formula; symmetry; system; expt.; theory; remark; result
cubic SrHfO3; Pm-3m; -; "a = 4.08 Å (perovskite, cubic perovskite cell); SrHfO3 (perovskite): density = 7.74 g/cm³ (from unit-cell volume)"; PBE; -; "volumetric mass density 7.265 g/cm3; mean nearest-neighbor separation 2.250 Å; lattice constant a 4.156 Å; smallest separation between any hafnium atom and another atom 2.078 Å"
MgTb4Co; F-43m; -; -; PBE; -; ΔH_f -0.1 eV/atom
Au2WS4; C2/m; -; -; LDA; -; DOS within ~0.4 eV of E_F 0.321 states/eV per atom
LaAu3SiAl; P2/m; -; -; PBEsol; -; DOS within ~0.2 eV of E_F 0.361 states/eV per atom
LaYAl2O6; P-3m1; -; -; HSE06; -; calculated E_g (direct) 5.427 eV
PbSnPBi; R3m; at 2 GPa; -; PBE; -; DOS within ~0.2 eV of E_F 0.359 states/eV per atom
Ga4N2PAs; P3m1; -; -; LDA; -; DOS within ~0.2 eV of E_F 0.068 states/eV per atom
Co3InN; Pm-3m; spin polarization neglected; -; LDA; -; calculated VBM–CBM gap 0.0 eV
MgHgSeTe; R3m; -; -; LDA; -; ΔH_f -0.6 eV/atom
SrAl2TiO6; P4/mmm; in the unit cell of SrAl2HfO6; -; PBEsol; -; "Hill-averaged shear modulus G_H 122.0 GPa; modulus of elasticity (Hill average) 300.3 GPa; elastic constant C11 344.5 GPa; elastic constant C12 136.6 GPa; elastic constant C13 91.30 GPa"
ordered Cd0.25Zn0.75S; P3m1; uniaxial strain ∥ [0001]: +2.4%; -; PBE; -; static dielectric constant 10
Sr2Pd5Cd5; P-6m2; -1.2% equibiaxial strain in (0001); -; PET-OMAD-S (machine-learned potential); -; mean atomic volume 20 Å³/atom
W2MoReS8; P3m1; +0.8% biaxial strain in the (11-20) plane; -; GFN1-xTB (tight binding); doubtful: it relaxed to a cell whose proportions differ from the given one's by over 8%; "DOS within ~0.4 eV of E_F 0.212 states/eV per atom; energy relative to the unstrained structure 0.731 meV/atom; avg. in-plane stress (+ = tension) 0.846 GPa"
PbZrSe2Te; -; 2D sheet; -; r2SCAN; doubtful; CBM depth below vacuum 6.2 eV
Ba2TiSnO6; Amm2; +1.6% uniaxial strain along [001]; -; PBEsol; -; "energy relative to the unstrained structure 1.867 meV/atom; longitudinal stress in uniaxial tension (+) or compression (−) 2.957 GPa"
NbSiC2; P-4m2; -; -; PBE; -; "in-plane ρλ product 8.901 10⁻¹⁶ Ω m²; ρ × λ parallel to the c axis 13.36 10⁻¹⁶ Ω m²; Hill-averaged shear modulus G_H 47.03 GPa; modulus of elasticity (Hill average) 130.1 GPa; elastic constant C11 323.1 GPa; elastic constant C12 80.96 GPa"
ZrTaW2Si8; C222; uniaxial strain ∥ [100]: -3%; -; PBE; -; DOS within ~0.4 eV of E_F 0.373 states/eV per atom
L10 AuCu; -; -; -; PBE; -; "DOS within ~0.2 eV of E_F 0.313 states/eV per atom; orientationally averaged unscreened plasma frequency 8.248 eV; ab-plane unscreened plasma frequency 8.303 eV; free-carrier plasma energy in the c direction 8.137 eV; mean ρ_0 × λ over crystal directions 8.335 10⁻¹⁶ Ω m²; in-plane ρλ product 7.982 10⁻¹⁶ Ω m²"
cubic perovskite potassium trifluoromanganate; -; -; volume = 14.66 Å³/atom (190 K, diffraction); SevenNet-0 (machine-learned potential); -; mean atomic volume 16 Å³/atom
YScN2; P3m1; uniaxial strain ∥ [0001]: +1%; -; PBE; -; mean transverse strain ε_trans -0.180 %
Cd2HgS2Se; Imm2; -; -; PET-OMat-S (machine-learned potential); -; frequency of the lowest Γ-point optical mode (negative values denote imaginary frequencies) 31.09 1/cm
ordered W0.25Mo0.75S2; P-6m2; -; -; LDA; -; calculated VBM–CBM gap 0.8 eV
Si2GeSn; P3m1; +1.6% uniaxial strain along [11-20]; -; PBEsol; -; mean atomic volume 24 Å³/atom
LiMgAuSn; F-43m; -; -; PBEsol; -; "DOS within ~0.2 eV of E_F 0.177 states/eV per atom; mean Fermi velocity ⟨v_F⟩ 7.865 10⁵ m/s"
TaNbC2; R-3m; +2.4% biaxial strain in the (0001) plane; -; MACE-MPA-0 (machine-learned potential); -; "energy relative to the unstrained structure 23.32 meV/atom; avg. in-plane stress (+ = tension) 13.26 GPa"
ThSbTe; P4/nmm; -1% biaxial strain in the (100) plane; -; r2SCAN; doubtful; DOS within ~0.2 eV of E_F 0.429 states/eV per atom
beta-tridymite silicon(IV) oxide; P63/mmc; +1.6% equibiaxial strain in (10-10); -; PBE; doubtful; hole conductivity effective mass (directional harmonic mean) 1.481 m_0
R-phase bismuth iron oxide; -; uniaxial strain ∥ [0001]: -1%; unstrained BiFeO3 (R3c): ordered moment = 3.75 μB (for Fe); PBEsol; -; "maximum atom-resolved spin moment 3.600 Bohr magnetons; energy relative to the unstrained structure 0.590 meV/atom; longitudinal stress in uniaxial tension (+) or compression (−) -1.233 GPa"
CaF2; Fm-3m; -; volume = 13.50 Å³/atom (100 K, diffraction); r2SCAN; -; mean atomic volume 13 Å³/atom
Ba2Mn3As2O2; I-4m2; uniaxial strain ∥ [110]: -1%; -; PBEsol; -; "DOS within ~0.2 eV of E_F 0.402 states/eV per atom; maximum atom-resolved spin moment 3.362 Bohr magnetons; energy relative to the unstrained structure 0.597 meV/atom; longitudinal stress in uniaxial tension (+) or compression (−) -0.870 GPa"
hafnium(IV) sulfide; P63mc; -; -; r²SCAN+D3(BJ); -; hole conductivity effective mass (directional harmonic mean) 0.810 m_0
SrCa2F6; P-3m1; -; -; r2SCAN; -; ΔH_f -4.2 eV/atom